Simulation summary

With r2SCAN0, we obtain for rhombohedral ZnCd6S7 in #160 a theoretical energy band gap of 3.17 eV.
With r2SCAN+D3(BJ), we obtain for tetragonal Ac2SeSBr2 in #115 (biaxial ε∥ = +0.5%, (001) plane) a theoretical energy band gap of 3.30 eV.
With HSE06, we obtain for 4H-ZnS in #186 a theoretical energy band gap of 3.44 eV. In experiments on ZnS (P63mc), the band gap is 3.85 eV (4H).
With HSE06, we obtain for tetragonal Pt2Mo5W in #115 a theoretical energy band gap of 0.00 eV.
Calculations on monoclinic InAl3NP2As in #6 with TPSS yield a theoretical energy band gap of 0.00 eV.
Calculations on rhombohedral Pt2Ti2GeSi in #160 (-2.25% uniaxial deformation along [0001]) with evGW@r2SCAN yield a theoretical energy band gap of 1.36 eV.
With HSE06, we obtain for orthorhombic BaSe3 in #63 a theoretical energy band gap of 1.18 eV. In experiments on BaSe3 (P-421m), the band gap is 1.6 eV (powder, optical absorption edge).
Calculations on Sc2S2Se in Immm with HSE06 yield a theoretical energy band gap of 2.13 eV.
Calculations on hexagonal SnCu3 in #194 (biaxial ε∥ = +2%, (0001) plane) with HSE06 yield a theoretical energy band gap of 0.00 eV. In experiments on unstrained SnCu3 (Cmcm), the band gap is 0 eV (metallic, no gap).
With vdW-DF2, we obtain for cubic Pt3Hf in #221 (cell parameters taken from TiPt3) a theoretical energy band gap of 0.00 eV.
Calculations on Co3N in P6322 (+1.5% uniaxial strain along [0001]) with WC yield a theoretical energy band gap of 0.00 eV.
With PBEsol, we obtain for tetragonal Zn2NaKP2 in #99 a theoretical energy band gap of 0.67 eV.